Computed values

Formula, Space group, Case, Theory, Remark, Result, experiment
trirutile VTa2O6, -, "W_Ta, 1 out of 8", r2SCAN meta-GGA, not the ground state, calculated energy of the lowest unoccupied state relative to the highest occupied state 0.173 eV, -
monoclinic GaCu2La2, C2/m, "Au_Cu, 1 out of 14", r2SCAN+D4, doubtful: it includes the strain energy of another functional's geometry, ΔE_sub -1.09 eV, -
In6GaBi2, -, "(001) film, about 8 Å thick (on the ordered crystal's own axes), with Mg for the outermost In", HSE06 hybrid DFT, -, calculated energy band gap 0.00 eV, -
Ti6TaCo5, Immm, "(001) surface, 18.9 Å film", r2SCAN meta-GGA, doubtful, density of electronic states g(E) within roughly 0.2 eV on either side of the Fermi level 0.709 states/eV per atom; spin polarization near the Fermi level 10.49 %; maximum site-projected spin moment 1.390 Bohr magnetons, -
FeB-type zirconium monogermanide (001), -, thickness t = 8.1 Å, r2SCAN+SOC, -, calculated energy band gap 0.00 eV, "bulk ZrGe (Pnma): band gap 0 eV (metallic, no gap)"
rhombohedral In6Cu7 (10-11), R-3m, thickness t = 4.4 Å, AM05, -, calculated energy band gap 0.00 eV, -
hexagonal VNb2TaN4, P-6m2, -, HSE06 hybrid DFT, -, calculated energy band gap 0.00 eV, -
CuAg5ZnO8, Immm, -, r2SCAN meta-GGA, -, avg. distance from Ag to its 4 NNs 2.067 angstrom, -
cubic RhNiMo6, Pm-3, -, rSCAN, -, density of electronic states g(E) within roughly 0.4 eV on either side of the Fermi level 1.121 states/eV per atom, -
MgNi4O8, R-3m, "N substituting for O (3-fold site), 1 in 16", optPBE-vdW, not the ground state, cell spin magnetic moment 3 Bohr magnetons; maximum site-projected spin moment 1.443 Bohr magnetons, -
In2AlTe4, I-42m, "Zn substituting for In, 1 in 8", HSE06 hybrid DFT, -, ΔE_sub -0.80 eV, -
tetragonal Pd18W2MgLi3, I4mm, -, HSE06 hybrid DFT, -, V/N 14.8 Å3/atom, -
monoclinic TiAgLiCs2Te4, P2, -, HSE06 hybrid DFT, doubtful: it includes the strain energy of another functional's geometry, Cs2Li2TiTe4–Cs2Ag2TiTe4 mixing energy (C222 endmembers as reference) 0.367 meV/atom, -
monoclinic niobium oxide dibromide (NbOBr2), C2, "two-dimensional (2D) nanosheet, 1 monolayer", MACE-MPA-0+D3(BJ) (machine-learned potential), -, cleaving energy 0.28 J/m^2, -
tetragonal BiMg8 (001), I4/mmm, thickness t = 8.9 Å, MS-PBEl, -, work function 3.72 eV, -
orthorhombic Cd2OSe (100), Cmc21, thickness t = 5.6 Å, r2SCAN meta-GGA, -, specific surface energy 0.64 J/m^2, -
CaNb6Sn6, P6/mmm, "In substituting for Sn (site 1 of 3), 1 in 12", r2SCAN meta-GGA, -, ΔE_sub 0.58 eV, -
Bi2Se3, P21/m, -, WC, -, calculated smallest direct gap 1.018 eV, "Bi2Se3 (R-3m): optical gap 0.29 eV (295 K, onset of interband absorption in infrared transmittance)"
monoclinic Co5Ir, Cm, -, DFT (PBEsol), -, formation energy 0.02 eV per atom, -
Rb6Tl3As2P, C2, -, vdW-DF3-opt1, -, V/N 37.6 Å3/atom, -
trigonal RuTa2, P-3m1, "Hf_Ta (next to 5 Ru and 3 Ta), 1 out of 24", HISS, -, density of electronic states g(E) within roughly 0.4 eV on either side of the Fermi level 0.279 states/eV per atom, -
trigonal Hg3Cd3S4Se2, P3m1, -, HSE06 hybrid DFT, -, calculated energy of the lowest unoccupied state relative to the highest occupied state 0.680 eV, -
tetragonal Co3Ta (100), I4/mmm, thickness t = 9.0 Å, HSE12s, -, density of electronic states g(E) within roughly 0.2 eV on either side of the Fermi level 0.377 states/eV per atom; spin polarization near the Fermi level 26.47 %; maximum site-projected spin moment 2.179 Bohr magnetons, -
monoclinic GaIn3Se3S, Pm, "two-dimensional (2D) nanosheet, 2 monolayers", r2SCAN+D3(BJ), doubtful, valence band maximum below the vacuum level 5.79 eV, -
rhombohedral In5Te2Se2S, R3m, -, SevenNet-l3i5 (machine-learned potential), -, formation energy -0.37 eV per atom, -
tetragonal Mo10B4AsP, I422, -, SOGGA11, -, formation energy -0.34 eV per atom, -
monoclinic Hg5S3Se2, C2, -, HSE06 hybrid DFT, doubtful: it includes the strain energy of another functional's geometry, formation energy -0.24 eV per atom, -
hexagonal CuAu2Y3Mg3 (10-10), P-62m, thickness t = 19.6 Å, SCAN+rVV10, -, density of electronic states g(E) within roughly 0.2 eV on either side of the Fermi level 0.814 states/eV per atom, -
tetragonal SnTa8 (110), I4/mmm, thickness t = 6.9 Å, r2SCAN+SOC, -, specific surface energy 3.07 J/m^2, -
GaAl2BN4, I-4, "(100) surface, 8.5 Å film", r2SCAN meta-GGA, -, mean nearest-neighbor separation 1.693 angstrom; slab thickness between the outermost nuclei 7.885 angstrom; minimum distance between any two atoms 1.513 angstrom, -
SrGeSe3, C2/m, "(001) surface, 18.8 Å film", HSE06 hybrid DFT, -, valence band maximum below the vacuum level 5.48 eV, -
tetragonal Y2LaMg5, I4/mmm, "B_i^0, 40-atom simulation cell, with respect to the elemental phases", DFT (PBEsol), -, defect formation enthalpy ΔH_f 0.37 eV, -